Calculated properties

Crystal	Symmetry	System	Functional	Remark	Result	lab value
tetragonal Ca4GeTe5	I4/mmm	-	optB88-vdW	-	average electron effective mass 0.14 m_e	-
Hf3ZrC	Pm-3m	-	HSE06	-	incompressibility 138 GPa	-
orthorhombic Ag2PbSeTe2	Cmc2_1	-	mBEEF	-	formation energy -0.2 eV per atom	-
tetragonal SrMgAg intermetallic	P4/nmm	using the SrMgZn cell parameters	r2SCAN	-	electron-phonon resistivity at 300 K 14 μΩ·cm	-
tetragonal ZrCu4ZnAl2 intermetallic	P4/mmm	-	MACE-MPA-0 (machine-learned potential)	-	V/N 14 Å3/atom	-
orthorhombic La2Ag3AuSi4 (lanthanum silver gold silicide)	C222	at a pressure of 1.5 GPa	vdW-DF-cx	-	N(E) within ~0.2 eV of EF 0.254 states/eV per atom	-
trigonal InGa2Al3Sb6 (indium gallium aluminum antimonide)	P3m1	biaxial ε∥ = +1%, (11-20) plane	LDA	-	strain energy Es 2.023 meV/atom; average in-plane stress (σxx + σyy)/2 (tensile > 0) 1.067 GPa	-
tetragonal AgCu4 intermetallic	I4/m	-	HSE06	without LO-TO splitting	top zone-centre optical mode 197 cm⁻¹	-
cubic PtIn2 intermetallic	Fm-3m	-	LDA	-	V/N 21 Å3/atom	volume = 21.48 Å³/atom (diffraction)
cubic InScCu4 intermetallic	F-43m	-	vdW-DF2	doubtful: it includes the strain energy of another functional's geometry	formation energy -0.1 eV per atom	-
tetragonal Ru2PtPd intermetallic	P4/mmm	-	r²SCAN+rVV10	-	N(E) within ~0.2 eV of EF 1.482 states/eV per atom; average Fermi velocity 3.764 10⁵ m/s	-
hexagonal WGe2 (tungsten germanide)	P6_222	-	SevenNet-0 (machine-learned potential)	-	V/N 15 Å3/atom	-
rhombohedral CsTlO2 (cesium thallium oxide)	R-3m	-	PBEsol	-	polycrystalline shear modulus in the Voigt-Reuss-Hill approximation 25.91 GPa; E_Hill 70.05 GPa; c11 120.5 GPa; c12 79.10 GPa; c13 44.22 GPa	-
TaNb5	Cmmm	-	HISS	-	computed Eg 0.0 eV	-
rhombohedral Ba3Zn3SbAs2H3	R3	-	r²SCAN+SOC	-	V/N 22 Å3/atom	-
hexagonal VRu3 intermetallic	P6_3/mmc	-	r2SCAN	-	ρ_calc 10.95 g cm⁻³; mean NN distance 2.612 Å; length of lattice vector a 5.419 Å; length of lattice vector c 4.223 Å; mean bond length between the Ru site and its 12 nearest neighbours 2.671 Å	-
monoclinic PtTa2S4Se2	C2/m	-	HISS	-	N(E) within ~0.2 eV of EF 0.088 states/eV per atom	-
monoclinic Mg2HfO4 (magnesium hafnium oxide)	C2/m	biaxial ε∥ = -1.5%, (100) plane	TASK	-	computed smallest direct gap 5.940 eV	-
orthorhombic BaMg2Se2S	Imm2	-	PBEsol	-	V/N 25 Å3/atom	-
trigonal BeCd3STe3	P3m1	-	r2SCAN	-	average electron effective mass 0.16 m_e	-
triclinic Mg2V2O7 (magnesium vanadium oxide)	P-1	under uniaxial strain of +1.6% in the [100] direction, other dimensions fixed	r2SCAN	-	static dielectric constant ε0 12	unstrained Mg2V2O7 (P-1): static permittivity = 10.5 (polycrystal, microwave dielectric measurement)
Mg2Cd3Se2S3	Cm	-	PBEsol	-	incompressibility 55 GPa	-
tetragonal MoRuHg intermetallic	I4mm	-	LAK	-	computed Eg 0.0 eV	-
rhombohedral GeCl3	R-3	-	r²SCAN+D3(BJ)	-	computed smallest direct gap 3.982 eV	-
cubic LiLuPdSn intermetallic	F-43m	using the LiLuNiSn cell parameters	r²SCAN+rVV10	-	computed smallest direct gap 1.166 eV	-
hexagonal CuSe2 (copper selenide)	P6_3/mmc	-	PBEsol	-	product of resistivity and electron mean free path along the c direction 11.02 10⁻¹⁶ Ω m²	-
β-Sn	I4_1/amd	-	HSE06	-	N(E) within ~0.2 eV of EF 0.414 states/eV per atom; average Fermi velocity 14.38 10⁵ m/s	-
trigonal Sc3AsS2	P-3m1	-	PBEsol	-	c33 158.4 GPa; c44 84.37 GPa; direction-averaged ωp 4.911 eV; ωp (basal plane) 5.155 eV; intraband plasma energy for polarisation parallel to the c axis 4.383 eV; mean ρ0 × λ over crystal directions 13.20 10⁻¹⁶ Ω m²	-
monoclinic W7Ir intermetallic	C2/m	-	r²SCAN+SOC	-	N(E) within ~0.2 eV of EF 0.683 states/eV per atom	-
rhombohedral CaYIr3Rh intermetallic	R3m	-	HSE06	-	formation energy -0.7 eV per atom	-
rhombohedral ZrGe4SiN8	R3m	-	SCAN+rVV10	-	V/N 10 Å3/atom	-
monoclinic AuPS2	Pm	biaxial ε∥ = +2%, (100) plane	r²SCAN+D3(BJ)	without LO-TO splitting	top zone-centre optical mode 585 cm⁻¹	-